DFT results

Calculations on SrAgAl intermetallic (space group Pnnm, no. 58) with DFT-r2SCAN yield an average volume per atom of 25 Å³ per atom.
Calculations on lanthanum molybdenum oxide (La₂MoO₆) (space group P1̄, no. 2) with DFT-HSE06 yield a computed VBM–CBM gap of 2.1 eV. When La2MoO6 (I-42m) is measured, the band gap is 3.65 eV (powder, absorption edge from reflection spectrum).
Calculations on Be1 Ga1 P3 Si1 (space group P2₁, no. 4) with r2SCAN+rVV10 yield a formation energy per atom of -0.5 eV atom⁻¹.
Calculations on titanium chromium carbide (Ti₅Cr₂C₇) (space group P1̄, no. 2) with DFT-r2SCAN yield a formation energy per atom of -0.7 eV atom⁻¹.
With r2SCAN+rVV10, we obtain for AgSc2O2(PO4) (space group C2/c) a mass density of 4.53 g/cm3, a formation energy ΔE_cp relative to the most competing phases of 130 meV atom⁻¹ and a cohesive energy E_c of 6.04 eV atom⁻¹.
With DFT-r2SCAN, we obtain for Fe1 Ga1 In1 N4 Y1 (space group Pca2₁, no. 29) a mass density of 5.81 g/cm3, a formation energy ΔE_cp relative to the most competing phases of 74 meV atom⁻¹ and a cohesive energy E_c of 4.79 eV atom⁻¹.
Calculations on barium silver arsenide (BaAgAs) (space group P6₃/mmc, no. 194) with r2SCAN+rVV10 yield a magnetization M of 0.0 μ_B/atom.
With DFT-r2SCAN, we obtain for MnRuGa₆ intermetallic (space group Pmn2₁, no. 31) a maximum local magnetic moment of 2.15 μB, a J_s of 0.00 T and a min(E_non-FM) − E_FM of -55.3 meV per magnetic atom.
With DFT-r2SCAN, we obtain for PdSi3 (space group Cmcm) a mass density of 4.33 g/cm3, a formation energy ΔE_cp relative to the most competing phases of 56 meV atom⁻¹, a cohesive energy E_c of 4.73 eV atom⁻¹ and a density of states at the Fermi energy of 0.11 per eV per atom.
With DFT-r2SCAN, we obtain for the (101) surface of NbTc2 (space group I4/mmm) a surface energy of 2.9 J m⁻².
With DFT-r2SCAN, we obtain for half-Heusler MnPtSn (space group F4̄3m, no. 216) a magnitude of the spin polarisation P at the Fermi energy of 26 %.
Calculations on tungsten manganese cobalt boride (W₂MnCoB₂) (space group Pmc2₁, no. 26) with DFT-r2SCAN yield a magnetization M of 0.0 μ_B/atom.
Calculations on ordered Sr₀.₃₇₅Ca₀.₆₂₅MnO₃ (space group Pm, no. 6) with DFT-r2SCAN yield a mass density of 5.08 g/cm3, a formation energy ΔE_cp relative to the most competing phases of 31 meV atom⁻¹ and a cohesive energy E_c of 5.34 eV atom⁻¹.
Calculations on Ni₉Sn intermetallic (space group P4/mmm, no. 123) (double counting: fixed, bands: pbesol, kelvin: 600) with PBEsol+DMFT at 600 K with a fixed double counting, paramagnetic yield a band gap of the paramagnetic state from DMFT of 0.0 eV, a mass enhancement m*/m from DFT+DMFT of 2.00, a coefficient of the T-linear electronic heat capacity per formula unit in DMFT of 124.7 mJ/(mol K²), a largest screened local moment along one axis from paramagnetic DMFT of 0.33 μB and a largest equal-time local moment along one axis in DMFT of 1.05 μB.
With r2SCAN+rVV10, we obtain for Ga₃Bi₅ intermetallic (space group C2/m, no. 12) a mass density of 8.84 g/cm3, a formation energy ΔE_cp relative to the most competing phases of 16 meV atom⁻¹, a cohesive energy E_c of 2.71 eV atom⁻¹ and a density of states at the Fermi energy of 0.13 per eV per atom.
Calculations on yttrium bismuth tin oxide (YBiSnO₆) (space group P2₁/c, no. 14) with r2SCAN+rVV10 yield a computed VBM–CBM gap of 1.7 eV.